[PBEsol] RuPt in Pm-3m, in the unit cell of RuAl: DOS near EF (about ±0.2 eV) = 1.203 states/eV per atom, mean Fermi speed = 4.564 10⁵ m/s, elastic constant C11 = 315.1 GPa, elastic constant C12 = 541.3 GPa, elastic constant C44 = 285.5 GPa
[PBEsol] InMnVH₆ in P312: DOS near EF (about ±0.2 eV) = 0.227 states/eV per atom, degree of spin polarisation around EF = 68.88 %, largest local spin magnetic moment μ_spin = 1.053 Bohr magnetons
[DD-r²SCANH] C4H3N3 in Pc, +3% uniaxial strain along [001]: theoretical direct band gap = 7.553 eV
[LDA] Cd₂Hg₃S₂Te₃ in Imm2 (remark: doubtful: it includes the strain energy of another functional's geometry): formation energy per atom = -0.2 eV per atom
[LDA] Ti₈CoIr in P2₁/m: DOS near EF (about ±0.4 eV) = 1.325 states/eV per atom
[SevenNet-0 (machine-learned potential)] RhCo₃Ni₂Ga₆ in I4/mmm, under biaxial strain of -1.5% in the (110) plane: E(ε) − E(0) = 1.193 meV/atom, mean in-plane stress (negative in compression) = -0.803 GPa
[PBEsol] Cu₃AsS₃Se in Cm, (010) in-plane biaxial strain of -2.25%, no out-of-plane cell relaxation: DOS near EF (about ±0.2 eV) = 0.169 states/eV per atom, E(ε) − E(0) = 11.97 meV/atom, mean in-plane stress (negative in compression) = -4.673 GPa
[HSE06] TiSn₃Se₈, sheet, ΔL/L0 = +1.5% along the in-plane direction orthogonal to a shortest lattice vector, other dimensions clamped: theoretical band gap = 0.5 eV
[HLE17] AgAl3P2Se2 in P-4m2, on the lattice of AgAl3As2Se2 (remark: doubtful): mh* (harmonic average over directions) = 0.747 m_e
[HSE06] ScHfRuIn in P4mm: formation energy per atom = -0.7 eV per atom
[HSE06] Zn₄O₃S in I-42m, +0.8% uniaxial deformation along [110]: average volume per atom = 14 A^3/atom
[LDA] carbon bisulfide in Pnma (remark: without LO-TO splitting): maximum zone-center phonon frequency (no LO-TO splitting) = 1543 cm^-1; vs lab value: CS2 (Cmce): highest zone-centre phonon 1530 cm⁻¹ (ATR infrared)